Simulation summary

1. Cs3K3MnBr8 [R-3m]: r²SCAN+U+rVV10 effective mass of holes in the a–b plane 18 mₑ
2. triclinic Br6 Cs1 Cu1 In1 [#1]: HSE06 magnitude of the largest Cu magnetic moment within atomic spheres 0.56 Bohr magnetons
3. tetragonal Co9 Fe2 Y1 [#127]: r2SCAN enthalpy of formation -0.1 eV atom⁻¹
4. Ba2BN2F [Pnma]: r2SCAN C44 4.0 GPa, C55 31.3 GPa, C66 22.9 GPa
5. monoclinic Cd1 Cl8 In2 U1 [#10]: r²SCAN+U hole eff. mass (b direction) 1.1 mₑ, hole effective mass mh* at 5° from the (001) normal 1.2 mₑ, effective hole mass along a direction 5° from the a axis 5.2 mₑ
6. orthorhombic Cu1 Ni2 Sc2 [#71]: r2SCAN (remark: metallic, and in good metals electrons carry most of the heat) K/μ 3.57, vl 5.33 km/s, transverse elastic wave velocity vt 2.41 km/s, vm 2.71 km/s, Debye characteristic temperature 326 K, minimum lattice thermal conductivity 0.92 W/m-K
7. Na2NpVO6 [C2/m]: r²SCAN+U average QTAIM charge of Na 0.89 e, average QTAIM charge of Np 2.82 e, average QTAIM charge of V 2.24 e, average QTAIM charge of O -1.14 e
8. Li2MnF5 [C2/c]: HSE06 magnitude of the largest Mn magnetic moment within atomic spheres 3.30 Bohr magnetons
9. Pd6Al2P [P-62m]: r2SCAN cell volume per atom 14 Å³/atom
10. tetragonal Ag1 Ga4 Sc5 [#123]: r2SCAN width of the hyperbolic region 0.00 eV, absorptive part ε2 of the interband dielectric function averaged from 800 to 2500 nm 35
11. tetragonal Au1 Nb1 Rh2 [#123]: r2SCAN N(EF) 0.28 per eV per atom
12. tetragonal In1 Sn1 Sr1 Zn2 [#107]: r2SCAN bulk resistivity times mean free path along the axis where the product is largest 42.6 ×10⁻¹⁶ Ω m²
13. orthorhombic Fe1 Pd14 Pt1 [#38]: r2SCAN magnetic moment at the Fe site 3.61 Bohr magnetons, magnetic moment at the Pt site 0.51 Bohr magnetons
14. monoclinic Pt1 Sb1 Sn1 [#10]: r2SCAN Im ε_inter at ħω = 3 eV 19, Im ε_inter at ħω = 5 eV 7.5
15. Zr8Cu3Zn [P4/mmm]: r2SCAN intensity reflection coefficient at 450 nm 61 %, intensity reflection coefficient at 550 nm 57 %, intensity reflection coefficient at 633 nm 56 %, intensity reflection coefficient at 650 nm 57 %
16. TiRhAu4 [Cm]: r2SCAN C11 205 GPa, C12 120 GPa, C13 122 GPa, C22 218 GPa, C23 100 GPa, C33 212 GPa
17. tetragonal In3 Pd12 Sb1 [#123]: r2SCAN Im ε_inter at ħω = 0.5 eV 49, Im ε_inter at ħω = 0.75 eV 38, Im ε_inter at ħω = 1 eV 33, Im ε_inter at ħω = 1.25 eV 40, Im ε_inter at ħω = 1.5 eV 44, Im ε_inter at ħω = 2 eV 26
18. USe2Br [Cmcm]: r²SCAN+rVV10 electron occupation of the 6d subshell per uranium atom 2.6, electron occupation of the 5f subshell per uranium atom 2.8, occupied U 5f band center relative to the Fermi level -1.14 eV, electron occupation of the 4p subshell per selenium atom 4.2, occupied Se 4p band center relative to the Fermi level -2.23 eV, electron occupation of the 4p subshell per bromine atom 5.1
19. hexagonal As1 Ho1 Pt1 [#194]: r2SCAN Im ε_inter at ħω = 3 eV 12, Im ε_inter at ħω = 5 eV 8.7
20. orthorhombic Ga3 Nb12 Zn1 [#47]: r2SCAN Im ε_inter at ħω = 3 eV 22, Im ε_inter at ħω = 5 eV 10
21. tetragonal Mg1 Mn1 Sn4 [#140]: r2SCAN ωp 4.08 eV, square root of the mean-square Fermi velocity 5.69 ×10⁵ m/s, λ × ρ0 17.7 ×10⁻¹⁶ Ω m², plasma frequency along the direction where it is lowest 3.94 eV, largest principal value of ωp 4.34 eV, ρ0λ along the best axis 16.6 ×10⁻¹⁶ Ω m²
22. orthorhombic Ag1 Fr1 Pa1 Se3 [#63]: r²SCAN+rVV10 E_hull 5 meV atom⁻¹, D_calc 7.09 g/cm^3, formation energy with SOC -1.337 eV atom⁻¹
23. orthorhombic Al3 Zn1 [#65]: r2SCAN N(EF) 0.32 per eV per atom
24. monoclinic Ba3 Ga2 N4 [#15]: r2SCAN cell volume per atom 18 Å³/atom; vs expt.: Ba3 Ga2 N4 (Pnna): volume = 18.23 Å³/atom (diffraction)
25. hexagonal Fr1 O2 Tm1 [#194]: r2SCAN (remark: 4f levels left out) calculated energy band gap 3.1 eV
26. tetragonal Cu1 Ni1 Sc2 [#123]: r2SCAN C11 160 GPa, C12 78.7 GPa, C13 79.6 GPa, C33 154 GPa, C44 45.5 GPa, C66 47.3 GPa
27. monoclinic Ir2 Ni1 Zn1 [#8]: r2SCAN bulk resistivity times mean free path along the axis where the product is largest 17.0 ×10⁻¹⁶ Ω m²
28. Y2CuIn3 [Cm]: r2SCAN enthalpy of formation -0.5 eV atom⁻¹
29. BaTm2CuO5 [Pnma]: HSE06 (remark: 4f levels left out) calculated energy band gap 3.8 eV
30. LaAcCrN4 [P21/m]: r2SCAN electron DOS mass mde 2.7 mₑ, effective density of states in the conduction band at 300 K 1.1e+20 per cm³, energy separation to the next conduction band 0.40 eV, valence-band hole effective mass 5.2 mₑ, effective hole mass for density of states calculations 11 mₑ, NV (300 K) 9.4e+20 per cm³
31. monoclinic Ni2 Pd1 Rh6 [#12]: r2SCAN net magnetization 0.6 μ_B/atom
32. monoclinic Co2 Ir1 [#12]: r2SCAN magnetic moment at the Ir site 0.81 Bohr magnetons